DFT results

GeSi6Sn [Pmm2] / SevenNet-0 (machine-learned potential) (remark: without LO-TO splitting) / highest phonon wavenumber at q = 0 (without LO–TO splitting) 420 cm^-1
Br6PdTl2 [Fm-3m] / DFT-PBEsol (remark: without LO-TO splitting) / highest phonon wavenumber at q = 0 (without LO–TO splitting) 263 cm^-1
CuC4N2H4Cl2 [C2/m], at 1.5 GPa / HSE06+D3(BJ) / average volume per atom 10.7 Å3/atom; vs experiment: CuC4N2H4Cl2 (C2/m) at ambient pressure: volume 11.75 Å³/atom (295 K, diffraction)
Ir2Sn2Zn [P-3m1] / DFT-HSE06 / average volume per atom 18.0 Å3/atom
B3N2P [Imm2] / DFT-PBEsol / VRH shear modulus G 251.2 GPa / Hill-averaged Young's modulus 575.8 GPa / ν_H 0.146 / theoretical Vickers hardness (H_v, empirical model) 37.94 GPa / longitudinal sound velocity v_l (polycrystalline) 13.53 km s⁻¹
Ruddlesden-Popper barium orthostannate [I4/mmm], -1% uniaxial strain along [001] / DFT-HSE06 / calculated smallest direct gap 4.859 eV / strain energy 0.871 meV/atom / σ_uniaxial (tensile > 0) -1.583 GPa
Lu3MgO [Pm-3m], +1% biaxial strain in the (111) plane / DFT-r2SCAN / near-Fermi-level density of states (DOS, window half-width ≈ 0.2 eV) 0.492 states/eV per atom / strain energy 2.333 meV/atom / average in-plane stress (tensile positive) 1.805 GPa
CrMoSi4C6 [P3m1] / LAK / calculated band gap 0.00 eV
Ca3Al2Te6 [R3] / HSE12s / calculated band gap 1.37 eV
IrLa6O12 [R-3] / r2SCAN+D3(BJ)-ATM / hole effective mass m_h* harmonically averaged over directions 3.781 m₀ / highest spin moment of any atom 1.397 μ_B
Cs2O5SSe [P1] / DFT-PBEsol / calculated band gap 3.64 eV
Cd3MgS3Te [R3m] / TASK / conduction-band effective mass 0.24 m₀